## BiIn3O6 (No. 146), +1.2% isotropic strain within the (11-20) plane
GGA-PBE results
volume per atom: 14 Å3/atom

## lead bromide (No. 62), uniaxial strain ε = +1% along [100]
rev-vdW-DF2 results
maximum distance from Pb to its first-shell neighbors: 3.060 angstrom
average Poisson strain: -0.179 %

## ScNbO4 (P-4m2)
PBE0 results
computed lowest direct band-gap energy E_dir: 4.140 eV
experiment: ScNbO4 (monoclinic wolframite-type, P2/c): band gap = 4.8 eV (powder, UV-vis diffuse reflectance)

## CoPt2Ni3 (No. 8), +2.4% biaxial strain parallel to (100), zero out-of-plane strain
GGA-PBEsol results
net spin moment: 0.8 Bohr magnetons per atom

## InAlNSb (P3m1)
r²SCAN results
volume per atom: 22 Å3/atom

## tetragonal strontium titanate (No. 140), uniaxial strain ε = +2% along [001]
GGA-PBEsol results
lowest optical-branch frequency at the BZ center (negative for an imaginary mode): -178.8 cm⁻¹

## InGa2NAs2 (No. 156)
GGA-PBEsol results
calculated density: 5.682 g/cc
mean distance to the closest neighbouring atom: 2.256 angstrom
a-axis length: 3.825 angstrom
c: 9.643 angstrom
average distance from the N site to its 4 nearest neighbors: 2.178 angstrom

## RuCo2NiSi8 (No. 47)
r²SCAN results
DOS near E_F (about ±0.4 eV): 0.309 states/eV per atom

## Nb3VO8 (No. 10), -4.5% isotropic strain within the (001) plane
GGA-PBEsol results
computed VBM–CBM gap: 0.0 eV

## ordered Ta0.5Nb0.5P (No. 7)
SevenNet-l3i5 (machine-learned potential) results
volume per atom: 16 Å3/atom

## LaBiFe2O6 (No. 146), -1.5% isotropic strain within the (11-20) plane
GGA-PBE results
net spin moment: 0.0 Bohr magnetons per atom

## GaB5N3As3 (No. 8)
PET-OMAD-S (machine-learned potential) results
lowest optical-branch frequency at the BZ center (negative for an imaginary mode): 145.7 cm⁻¹

## quartz (silica) (No. 154), -2% isotropic strain within the (0001) plane
non-SCC DFTB (tight binding) results
lowest optical-branch frequency at the BZ center (negative for an imaginary mode): 120.2 cm⁻¹

## β-Si3N4 (P63/m), +1% biaxial strain in the (0001) plane
GGA-PBE results
remark: doubtful
average electron effective mass: 0.76 m0
experiment: Si3N4 (amorphous): electron mass = 0.5 m_e (film, approximate value)

## 3R-tungsten diselenide (No. 160)
GFN1-xTB (tight binding) results
remark: doubtful: it relaxed to a cell whose proportions differ from the given one's by over 8%
VRH shear modulus G: 39.49 GPa
Hill Young's modulus E_H: 95.29 GPa
single-crystal elastic constant C11: 183.6 GPa
single-crystal elastic constant C12: 25.10 GPa
single-crystal elastic constant C13: 13.95 GPa
experiment: WSe2 (P63/mmc): Young's modulus = 258.6 GPa (monolayer)

## LiZr2S4 (No. 12), -3.6% isotropic strain within the (100) plane
r²SCAN results
volume per atom: 19 Å3/atom